First-principles data

Q: What does DFT (r2SCAN) give for Ru2Si (Pnma)?
A: The net spin moment is 0.00 μ_B/atom.

Q: What does r2SCAN+rVV10 give for the (101) surface of CuMg2InS4 (I-42m)?
A: The surface energy σ is 0.79 J/m².

Q: What does DFT (r2SCAN) give for Ca2ZnSi (Amm2)?
A: The formation enthalpy is -0.44 eV per atom.

Q: What does DFT (r2SCAN) give for CsIrP (001) (P4/nmm)?
A: The workfunction is 2.27 eV.

Q: What does r2SCAN+rVV10 give for Li2Pd3Au7 (Fmmm)?
A: The shear elastic modulus is 35 GPa and the elastic modulus is 97 GPa.

Q: What does DFT (r2SCAN) give for LaCuGaGe (Cmcm)?
A: The formation enthalpy is -0.69 eV per atom.

Task: estimate the DFT (r2SCAN) result for MnPd2As (Fm-3m).
Answer: formation enthalpy -0.35 eV per atom

Q: What does r2SCAN+rVV10 give for CdSbSe2Cl (Pnma)?
A: The shear elastic modulus is 16 GPa and the elastic modulus is 43 GPa.

Q: What does DFT (r2SCAN) give for KBH4 (P42/nmc)?
A: The volume per atom is 12.0 A^3/atom.
Experimentally, it has a volume of 12.01 Å³/atom (diffraction).

Q: What does DFT (r2SCAN) give for Mg2ZnS3 (Cc)?
A: The r2SCAN-BTE phonon thermal conductivity at 300 K, maximised over all directions is 14.02 W/(m K) and the r2SCAN gain in phonon thermal conductivity at 300 K with all elements monoisotopic is 3.72 %.

Q: What does DFT (r2SCAN) give for Pd3Zn (I4/mmm)?
A: The width of the energy window where the principal components of Re ε differ in sign is 0.00 eV, the chroma is 3, the L* value is 83, the a* (redness/greenness) is 0.00, the CIE b* is 3 and the minimum principal-axis plasma energy ħω_p,min is 3.95 eV.

Task: estimate the r2SCAN, harmonic result for Sr6CdHf(BO3)6 (R-3) (element: Sr).
Answer: lowest zone-centre optical mode frequency calculated with r2SCAN (negative if imaginary) 81 cm^-1, ω_max(Γ) (r2SCAN, no LO-TO splitting) 1339 cm^-1, minimum r2SCAN phonon frequency at cell-doubling zone-boundary points (negative if imaginary) 55 cm^-1, most negative vibrational frequency with the r2SCAN meta-GGA (0 if all frequencies are real) 0 cm^-1, phonon cutoff frequency from r2SCAN 1372 cm^-1 and average phonon frequency ⟨ω⟩ calculated with r2SCAN 463 cm^-1